First-principles data

## rhombohedral Sn₅Al₆ in R3̄c, rhombohedral
GGA-PBEsol results
elastic constant C44: 27.32 GPa
Poisson's ratio (Hill average): 0.265
longitudinal speed of sound in a polycrystal: 4.552 km/s
transverse speed of sound in a polycrystal: 2.575 km/s
elastic Debye temperature: 292.7 K

## hexagonal AuTa₄C₂S in P6̄m2, hexagonal
MACE-MPA-0 (machine-learned potential) results
remark: doubtful: it relaxed to a cell whose proportions differ from the given one's by over 8%
elastic constant C44: 43.26 GPa
Poisson's ratio (Hill average): 0.341
longitudinal speed of sound in a polycrystal: 4.441 km/s
transverse speed of sound in a polycrystal: 2.179 km/s
elastic Debye temperature: 299.7 K

## NaCdSb in P63/mmc
GGA-PBEsol results
elastic constant C44: 10.08 GPa
Poisson's ratio (Hill average): 0.274
longitudinal speed of sound in a polycrystal: 2.884 km/s
transverse speed of sound in a polycrystal: 1.609 km/s
elastic Debye temperature: 176.6 K
lab value: NaCdSb (Pnma): longitudinal speed of sound = 2.84 km/s (at room temperature, by ultrasonic echoes), transverse speed of sound = 1.56 km/s (at room temperature, by ultrasonic echoes)

## cubic AuFe₄Ti in F4̄3m, cubic
GGA-PBEsol results
remark: doubtful
elastic constant C44: 125.0 GPa
largest spin moment on one atom: 1.837 μB
Poisson's ratio (Hill average): 0.278
longitudinal speed of sound in a polycrystal: 5.652 km/s
transverse speed of sound in a polycrystal: 3.133 km/s
elastic Debye temperature: 448.8 K

## tetragonal TlCd₂AgSe₄ in I4̄2m, tetragonal
GGA-PBEsol results
elastic constant C44: 20.13 GPa
Poisson's ratio (Hill average): 0.375
longitudinal speed of sound in a polycrystal: 3.319 km/s
transverse speed of sound in a polycrystal: 1.485 km/s
elastic Debye temperature: 163.7 K

## tetragonal Ga₃BP₄ in P4̄m2, tetragonal
MACE-MPA-0+D3(BJ) (machine-learned potential) results
elastic constant C44: 59.20 GPa
Poisson's ratio (Hill average): 0.298
Vickers hardness (empirical estimate): 6.675 GPa
longitudinal speed of sound in a polycrystal: 6.175 km/s
transverse speed of sound in a polycrystal: 3.312 km/s
elastic Debye temperature: 422.4 K

## tetragonal ordered ScTa₀.₅Nb₀.₅Ge in P4̄m2, tetragonal
MACE-MPA-0 (machine-learned potential) results
remark: doubtful: the cell is unstable against strain in DFT
elastic constant C44: 58.77 GPa
Poisson's ratio (Hill average): 0.374

## rhombohedral AlGaB₃N₅ in R3m, rhombohedral
PET-MAD-S 1.6 (machine-learned potential) results
elastic constant C44: 138.2 GPa
Poisson's ratio (Hill average): 0.245
Vickers hardness (empirical estimate): 25.83 GPa
longitudinal speed of sound in a polycrystal: 10.96 km/s
transverse speed of sound in a polycrystal: 6.370 km/s
elastic Debye temperature: 1059 K